When Cs2NaBiCl6 (Fm-3m) is measured, the volume is 31.87 Å³/atom (298 K, diffraction). Cs2NaBiCl6 (cesium sodium bismuth chloride) (space group Fm-3m) was studied in r2SCAN+rVV10, where its average volume per atom equals 31 Å³/atom.

Within r²SCAN, BaAl2 (space group Imma) is found to have an average volume per atom of 27 Å³/atom.

Be3Ga7AlI16 (space group P1) was studied in r2SCAN+rVV10, where its average volume per atom equals 36 Å³/atom.

Ag3Bi5I12 (space group R3) (no spin) was studied in r²SCAN, where its average volume per atom equals 41 Å³/atom.

In experiments on CsPbCl3 (Pm-3m), the volume is 35.22 Å³/atom (diffraction). Within r2SCAN+rVV10, orthorhombic perovskite cesium lead chloride is found to have an average volume per atom of 35 Å³/atom.

LiTa2S4 (space group P-3m1) was studied in r2SCAN+rVV10, where its average volume per atom equals 17 Å³/atom.

Within r²SCAN, La2CuGaSi (space group Imm2) is found to have an average volume per atom of 23 Å³/atom.

Gd3Y2Pt2Pb (space group I-42m) was studied in r²SCAN, where its average volume per atom equals 27 Å³/atom.

full-Heusler Ru2TiGe was studied in r²SCAN, where its average volume per atom equals 14 Å³/atom.

Within r²SCAN, LiAg2VO4 (space group Pmn21) is found to have an average volume per atom of 13 Å³/atom.

In the lab, NdB3O6 (C2/c) shows a volume of 10.36 Å³/atom (diffraction). alpha-neodymium metaborate was studied in r²SCAN, where its average volume per atom equals 10 Å³/atom.

Within GGA-PBE, Ca2Ir (space group P42/mnm) is found to have an average volume per atom of 31 Å³/atom.